Computed values

compound, space group, case, functional, remark, result, experiment
monoclinic Li2TeS3, "P2_1/c, No. 14", -, DFT (LDA), -, calculated smallest direct gap 0.621 eV, "band gap 1.95 eV (powder, diffuse reflectance)"
tetragonal RbScO2, "I-42d, No. 122", "(1 1 0) slab, d_slab = 4.2 Å", HISS, -, calculated smallest direct gap 4.337 eV, -
BaTiF6, -, "(11-20)-cut slab, thickness ~7 Å, Cl replacing the outermost F atoms", N12-SX, -, calculated smallest direct gap 4.122 eV, -
InGa4NAs4, R3m, -, HISS, -, calculated smallest direct gap 0.210 eV, -
tetragonal RhSbO4, "I4_1md, No. 109", "(1 0 0) slab, d_slab = 9.8 Å", DFT-HSE06, doubtful, calculated smallest direct gap 0.650 eV, -
orthorhombic Sr2ZnPAs, "Cmc2_1, No. 36", "(1 0 0) slab, d_slab = 4.2 Å", HISS, -, calculated smallest direct gap 1.013 eV, -
orthorhombic CaBiO2I, "Cmcm, No. 63", -, DFT-r2SCAN, -, calculated smallest direct gap 3.648 eV, -
orthorhombic TlBr, "Cmcm, No. 63", "isolated sheet, 1-layer-thick film", TM, -, calculated smallest direct gap 3.149 eV, bulk TlBr (Pm-3m): smallest direct gap 3.02 eV
tetragonal Li2O, "P4_2/mnm, No. 136", "(0 0 1) slab, d_slab = 18.4 Å", HISS, -, calculated smallest direct gap 5.161 eV, -
MgCdS2, R3m, "(11-20) surface, 10.2 Å film", DFT-PBEsol, -, calculated smallest direct gap 2.165 eV, -
monoclinic HfZrS2Se2, "Pm, No. 6", -, HISS, -, calculated smallest direct gap 1.824 eV; hole mass (harmonic mean over directions) 0.355 m_e, -
rhombohedral Ga5N2PAs2, "R3m, No. 160", "(11-20) slab, d_slab = 7.3 Å", WC, -, calculated smallest direct gap 0.992 eV, -